Simulation summary

crystal  symmetry  case  theory  remark  computed band gap [eV]  measured
FeBO3  R-3c  on the lattice of ScBO3  DFT-PBEsol  -  0.00  -
ZnCd3S4  P3m1  (0001) biaxial strain, ε = +1.2%  DFT (LDA)  -  1.13  -
AlB7Sb8  Pmm2  -  r²SCAN+D4  -  0.22  -
Zr2HfGeO8  I-4  (001) biaxial strain, ε = +0.5%  GLLB-SC  -  7.21  -
Al2GaN3  P3m1  ε_[0001] = +1%, uniaxial  HSE06@PBE  -  4.24  Al2GaN3 (alloy, P63mc): band gap = 4.87 eV (film, optical transmittance and reflectance)
Sb2Se2Te  -  sheet, biaxial in-plane strain ε = +0.75%  HSE06+D3(BJ)  doubtful: the step to a band edge, which was taken from another method's bands, may not hold here  1.02  -
Bi2S3  R-3m  +1.5% biaxial strain in the (0001) plane  GW (G₀W₀@PBE)  -  1.00  unstrained Bi2S3 (phase not stated): band gap = 1.3 eV (direct, approximate)
NiPtCoFe  Pm  ε_[100] = -1.5%, uniaxial  DFT-PBEsol  -  0.00  -
Zr3CN2  C2/m  +2% uniaxial strain along [100]  DFT-PBE  -  0.00  -
In2ZnGeO6  P-6m2  -  DFT-PBEsol  -  0.00  -
SnSiO4  P-6m2  -  DFT-HSE06  -  4.70  -
MoWTe4  P-6m2  -  rev-vdW-DF2  -  0.74  -
InY2N3  P-3m1  pressure: 10 GPa  GW (G₀W₀@LDA)  -  2.16  -
AlBiO3  P6_3/mmc  -  PBE+D3(BJ)  -  1.40  -
tetragonal BaTiO3  P4mm  at 2 GPa  DFT-HSE06  -  3.24  BaTiO3 (P4mm) at ambient pressure: band gap = 3.2 eV
BN  P-6m2  -  DFT (LDA)  -  4.19  optical gap = 6.04 eV (deep-UV cryogenic micro-photoluminescence of the exciton)